{"formula": "Ca2Bi2Te5", "sg": "P-3m1", "xc": "HSE", "calculated electronic band gap [eV]": 1.3}
{"formula": "Mg2CdSe3", "sg": "Cc", "xc": "an optimally tuned hybrid with spin-orbit coupling", "calculated electronic band gap [eV]": 3.6}
{"formula": "gamma-Cu3SbS3", "observed": "Cu3SbS3 (phase not stated): band gap = 1.83 eV (approximate value)", "xc": "HSE", "calculated electronic band gap [eV]": 1.9}
{"formula": "tetragonal AgZnGaTe3", "sg": "No. 122", "xc": "DD-r2SCANH with spin-orbit coupling", "calculated electronic band gap [eV]": 1.3}
{"formula": "arsenopyrite-type RuSbTe", "sg": "No. 14", "observed": "band gap = 0.5 eV (thermal gap, from data above 500 K, resistivity vs temperature)", "xc": "HSE", "calculated electronic band gap [eV]": 1.1}
{"formula": "LaBiOSe2", "sg": "P4/nmm", "xc": "HSE", "calculated electronic band gap [eV]": 1.1}
{"formula": "monoclinic Li7Ba2", "sg": "No. 12", "case": "spin-paired calculation", "xc": "r2SCAN+rVV10", "calculated electronic band gap [eV]": 0.0}
{"formula": "Ba3SnN", "sg": "P63/mmc", "xc": "HSE", "calculated electronic band gap [eV]": 0.0}
{"formula": "triclinic Cs8K8Pb15RhCl48", "sg": "No. 2", "xc": "HSE", "calculated electronic band gap [eV]": 2.2}
{"formula": "monoclinic ZrSeS", "sg": "No. 11", "observed": "ZrSeS (alloy, P-3m1): band gap = 1.32 eV (optical absorption)", "xc": "DD-r2SCANH with spin-orbit coupling", "calculated electronic band gap [eV]": 1.3}
{"formula": "monoclinic Bi2Sn2O7", "sg": "No. 9", "observed": "Bi2Sn2O7 (phase not stated): optical gap = 2.79 eV (powder, direct-transition Tauc plot, UV-vis diffuse reflectance)", "xc": "HSE", "calculated electronic band gap [eV]": 3.8}
{"formula": "Ni16Ti7RuO32", "sg": "P-43m", "xc": "HSE", "calculated electronic band gap [eV]": 2.9}